Crystal & Symmetry & System & observed & Method & Result \\
\hline
LiNaAs2F12 & R-3m & - & - & PBEsol & electron effective mass 1.06 m_0 \\
WHfO5 & Amm2 & - & - & PBEsol & volumetric mass density 7.473 g cm⁻³; average nearest-neighbour interatomic distance 1.905 Å; a 3.835 Å; b lattice parameter 3.834 Å; cell parameter along the c axis 13.37 Å; Hf-site bond length averaged over the 5 nearest neighbours 2.032 Å \\
AlTa8ZrC6 & P-6m2 & -1.6% biaxial strain in the (0001) plane & - & PBEsol & calculated VBM–CBM gap 0.0 eV \\
ZrPbO3 & Amm2 & at 6 GPa & - & r2SCAN & calculated VBM–CBM gap 3.1 eV \\
2H-InAs & - & -0.5% biaxial strain in the (0001) plane & - & PBEsol & strain energy Es 0.706 meV/atom; avg. in-plane stress (+ = tension) -0.607 GPa \\
BiSnCuPd & P3m1 & - & - & MACE-MPA-0 (machine-learned potential) & lowest optical phonon frequency at Γ (imaginary shown as negative) 81.83 cm⁻¹ \\
InBr & Cmcm & -2% uniaxial strain along [100] & InBr (Cmcm): band gap 2.13 eV (an indirect exciton gap, at 2 K, by wavelength-modulated absorption, on a single crystal) & GW (G₀W₀@PBE) & calculated VBM–CBM gap 2.0 eV \\
Ni2LaP2 & I4/mmm & - & a = 4.007, c = 9.632 Å (295 K, X-ray diffraction) & PBE & a 4.009 Å; cell parameter along the c axis 9.652 Å; volumetric mass density 6.812 g cm⁻³; average nearest-neighbour interatomic distance 2.470 Å; shortest La nearest-neighbour distance 3.104 Å; first-shell La bond distance (max.) 3.137 Å \\
InSc2YN4 & I-4m2 & +2.4% biaxial strain in the (110) plane, other dimensions held & - & vdW-DF & calculated VBM–CBM gap 0.6 eV \\
HgCd3Se4 & R3m & - & - & Stillinger-Weber (force field) & mean atomic volume 28 Å³/atom \\
SiGe & P-6m2 & - & - & r2SCAN & a 3.906 Å; cell parameter along the c axis 6.452 Å; volumetric mass density 3.924 g cm⁻³; average nearest-neighbour interatomic distance 2.380 Å; shortest Si nearest-neighbour distance 2.365 Å; first-shell Si bond distance (max.) 2.396 Å \\
GeTeO4 & Cmmm & - & - & LDA & calculated VBM–CBM gap 0.4 eV \\
Al6N5As & Cm & - & - & PET-OMat-S (machine-learned potential) & mean atomic volume 12 Å³/atom \\
AcN & P63mc & - & - & r2SCAN & mean atomic volume 25 Å³/atom \\
Ta2ZrHfO8 & Pm & -3% uniaxial strain along [100] & - & PBEsol & D(E) averaged from about 0.4 eV below to about 0.4 eV above EF 0.378 states/eV per atom; strain energy Es 6.622 meV/atom; uniaxial stress σ (positive in tension) -6.601 GPa \\
MnS & Cmc21 & +0.5% uniaxial strain along [001] & - & vdW-DF-cx & calculated VBM–CBM gap 1.2 eV \\